DFT-r2SCAN predicts that the (11-20) face of trigonal Zr4CN3 [P-3m1, trigonal] (6.4 Å thick film) has a work function Φ of 3.58 eV.
DFT-HSE06 gives MgCd4Zn3S8 [Cm] a lattice constant a of 27.23 Å, a lattice parameter b of 4.013 Å and a length of lattice vector c of 6.960 Å.
DD-RSH-CAM predicts that the point defect Cl_O (site 1 of 3) in triclinic double perovskite Sr2MgMoO6 (substituted fraction x = 1/24) has a computed widest band gap in the vicinity of the Fermi level of 2.574 eV, a computed E_gap (HOMO-LUMO) of 1.612 eV and a maximum spin magnetic moment on a single atom of 0.589 Bohr magnetons. In experiments on undoped Sr2MgMoO6 (P-1), the optical gap is 2.7 eV (at room temperature, from the onset of optical absorption).
sX-LDA predicts that Bi3Sb3S4Te5 [P1] has a computed bandgap energy of 0.75 eV.
DFT-r2SCAN predicts that W substituting for Ta (site 4 of 5) in Ta7Mo [Pmmm] (1 in 28) has a DOS within ~0.4 eV of E_F of 1.079 states/eV per atom.
DFT-PBEsol gives tetragonal SrCo2Ga2 [P4/nmm, tetragonal] a DOS within ~0.2 eV of E_F of 0.641 states/eV per atom, a G_VRH of 34.80 GPa, a modulus of elasticity (Hill average) of 93.07 GPa, a C11 of 148.8 GPa, a C12 of 51.93 GPa and a C13 of 83.10 GPa.
HSE03 predicts that the (001) face of orthorhombic Hf2TaGe6 [C222, orthorhombic] (6.9 Å thick film) (remark: doubtful) has a DOS within ~0.2 eV of E_F of 0.524 states/eV per atom.
PBEsol+DMFT gives a (110) slab of VRu (~8 Å thick, outermost Ru replaced by Cu) a largest long-lived d-shell local moment in the paramagnetic state of 2.089 Bohr magnetons and a largest instantaneous d-shell moment m_inst of 2.697 Bohr magnetons.
DFT-HSE06 predicts that the (010) face of monoclinic NbRh [P21/m, monoclinic] (9.1 Å thick film) has a computed bandgap energy of 0.00 eV. Experiment gives bulk NbRh (phase not stated) a band gap of 0 eV (a metal, no gap).
SG4 gives the (10-10) face of hexagonal Nb2V3Al [P63/mmc, hexagonal] (4.2 Å thick film) a DOS within ~0.2 eV of E_F of 1.355 states/eV per atom.
N12-SX gives the neutral point defect He_i in tetragonal Al2CO [I-42d, tetragonal] (32-atom supercell) a computed widest band gap in the vicinity of the Fermi level of 2.760 eV and a computed E_gap (HOMO-LUMO) of 2.760 eV.
DFT-r2SCAN gives the (110) face of orthorhombic CoCuInBi [Pmc21, orthorhombic] (12.9 Å thick film) a work function Φ of 4.27 eV.
DFT-PBEsol gives the neutral point defect Al_W in cubic Ti2WAl [Fm-3m, cubic] (pure-element reservoirs, 32-atom supercell) (remark: doubtful) a defect formation energy of -1.19 eV.
PET-OMat-S (machine-learned potential) predicts that Pt5Sn2 [P4/mmm] has a G_VRH of 56.21 GPa, a modulus of elasticity (Hill average) of 151.9 GPa, a C11 of 223.7 GPa, a C12 of 144.7 GPa, a C13 of 142.8 GPa and a C33 of 221.2 GPa.
MN15-L gives the point defect Bi_Te (site 6 of 6) in orthorhombic MgCdTe2 [Pmm2, orthorhombic] (16.7% Bi substitution) (remark: doubtful) a cell spin magnetic moment of 0.333 Bohr magnetons and a maximum spin magnetic moment on a single atom of 0.150 Bohr magnetons.
DFT-r2SCAN gives a neutral Br vacancy in BaCaBiBr [R-3m] (32-atom cell) a mean outward relaxation of the nearest neighbours around the defect of 0.058 Å and a maximum host-atom displacement Δr_max of 0.172 Å.
DFT-r2SCAN predicts that the neutral point defect v_Cd (site 2 of 2) in rhombohedral CdSbO3 [R3, rhombohedral] (30-atom supercell) (remark: doubtful) has a cell spin magnetic moment of 0.250 Bohr magnetons and a maximum spin magnetic moment on a single atom of 0.040 Bohr magnetons.
TPSSh predicts that LiCdInSe3 [P1] has an average volume per atom of 27.4 Å3/atom.
optB88-vdW predicts that the (11-20) face of rhombohedral RbLaSe2 [R-3m, rhombohedral] (13.2 Å thick film) has a computed bandgap energy of 2.03 eV.
vdW-DF gives the (110) face of half-Heusler ZrNiGe [F-43m, cubic] (6.2 Å thick film) (remark: doubtful: it includes the strain energy of another functional's geometry) a surface energy γ of 2.07 J/m².
DFT-HSE06 gives the (010) surface of LiMgInO3 [Imm2] (6.4 Å film) a computed E_g (direct) of 3.665 eV.
DFT-PBEsol gives the neutral point defect Zr_Sb (5-fold site) in tetragonal Zr2PdSb3 [P-4m2, tetragonal] (24-atom supercell) a DOS within ~0.4 eV of E_F of 0.645 states/eV per atom.
r²SCAN+D3(BJ)-ATM gives orthorhombic Ca2Ir4ZnGe3 [C222, orthorhombic] a DOS within ~0.4 eV of E_F of 0.352 states/eV per atom.
TM gives the point defect Cs_K in monoclinic K2H2FeOF5 [C2/c, monoclinic] (substituted fraction x = 1/8) (remark: doubtful: it includes the strain energy of another functional's geometry) a substitution energy E_sub of 0.04 eV.